Simulation summary

r2SCAN predicts that Cu3AsSeS3 (R3m, no. 160) has a volume per atom of 19.0 Å³/atom.

r²SCAN+D4 predicts that CuInSiS4 (I-4, no. 82) (ε_biax = +0.5% in the (001) plane) has a volume per atom of 21.5 Å³/atom.

MACE-MPA-0 (machine-learned potential) predicts that ordered Sn0.6Si0.3Ge0.1 (R3m, no. 160) has a volume per atom of 29.1 Å³/atom.

PBEsol gives ordered Zr2.5Ti0.5ZnIn2 (I4/mmm, no. 139) a volume per atom of 19.6 Å³/atom.

HSE06 gives SrAg4Hg (P-6m2, no. 187) a volume per atom of 23.0 Å³/atom.

r2SCAN gives CaSF (C2/m, no. 12) a volume per atom of 17.7 Å³/atom.

r2SCAN predicts that MgFeO2 (I41/amd, no. 141) has a volume per atom of 9.5 Å³/atom.

PET-OMat-S (machine-learned potential) predicts that SrYCuSe3 (Cmcm, no. 63) has a volume per atom of 24.7 Å³/atom.

r2SCAN gives Ba3Sc2ZrO9 (P-3m1, no. 164) (ε_biax = +1.5% in the (11-20) plane) a volume per atom of 15.0 Å³/atom.

PBEsol predicts that Nb4N5 (I4/m, no. 87) (+1.5% [100] uniaxial strain) has a volume per atom of 11.1 Å³/atom. In experiments on unstrained Nb4N5 (I4/m), the volume is 11.28 Å³/atom (diffraction).

MACE-MPA-0 (machine-learned potential) predicts that NbRuIrCo (Pmmm) (-1.6% biaxial strain in the (001) plane) has a volume per atom of 13.9 Å³/atom.

PBEsol predicts that Mn2CoAl (P4mm, no. 99) (remark: doubtful) has a volume per atom of 11.2 Å³/atom.